LDA run on SiO₂ [Pna2₁, #33] finished: calculated min. direct gap = 5.692 eV; vs experimental value: SiO2 (P42/mnm): optical gap = 8.75 eV (single crystal, 290 K, optical absorption threshold)
PBEsol run on lead cadmium selenide (PbCd₃Se₄) [R3m, #160] finished: calculated min. direct gap = 1.038 eV
HSE06@PBE run on 4H-ZnS [P63mc], started as P63mc (form 2) finished: calculated min. direct gap = 3.437 eV; vs experimental value: band gap = 3.85 eV (4H)
GLLB-SC run on ordered Cd₀.₅Zn₀.₅Se₀.₅Te₀.₅ [P3m1, #156], +1.5% biaxial strain in the (10-10) plane finished: calculated min. direct gap = 1.127 eV
HSE06@PBE run on SnSi₅Ge₆ [Pm, #6], +0.8% uniaxial strain along [100] finished: calculated min. direct gap = 0.863 eV
HSE06@PBE run on ordered In₀.₅Al₁.₅O₃ [Cm, #8], +1% biaxial strain in the (001) plane finished: calculated min. direct gap = 4.912 eV
PBE+D3 run on ordered In₀.₂₅Ga₀.₇₅Se₀.₅S₀.₅ [P3m1, #156] finished: calculated min. direct gap = 0.923 eV
HSE03 run on ordered Sn₁.₅Ge₁.₅N₄ [Pm, #6], +2.25% biaxial strain in the (001) plane finished: calculated min. direct gap = 1.790 eV
HSEsol run on Sr2SnZrO6 [P4/mmm], at 12 GPa finished: calculated min. direct gap = 6.250 eV
PBE run on Bi2Sb4Te9, sheet, +1% biaxial strain in its plane finished: calculated min. direct gap = 0.927 eV
vdW-DF-cx run on spinel In₂ZnO₄ finished: calculated min. direct gap = 1.221 eV
HSE06@PBE run on ordered Sn₀.₅Ge₀.₅Se [Pmn2₁, #31], +3.6% biaxial strain in the (010) plane, other dimensions held finished: calculated min. direct gap = 1.377 eV
PBE0 run on ordered Ge₀.₈₇₅Si₀.₁₂₅ [P3m1, #156], -1% biaxial strain in the (0001) plane finished: calculated min. direct gap = 1.269 eV
HSEsol run on HfSnSe4, sheet (remark: doubtful: the gap is so narrow that the bands may be crossed or inverted) finished: calculated min. direct gap = 0.902 eV
PBE run on ordered Ba₀.₅Sr₀.₅Hf₀.₅Ti₀.₅O₃ [Pmmm, #47], +1% biaxial strain in the (100) plane finished: calculated min. direct gap = 2.481 eV
PBE0@PBE run on ordered In₀.₇₅Ga₀.₂₅P [P4̄3m, #215], -3.6% uniaxial strain along [110] finished: calculated min. direct gap = 2.171 eV; vs experimental value: In0.75Ga0.25P (P63mc): band gap = 1.6 eV (nanostructure, 10 K, photoluminescence assigned to band-to-band emission)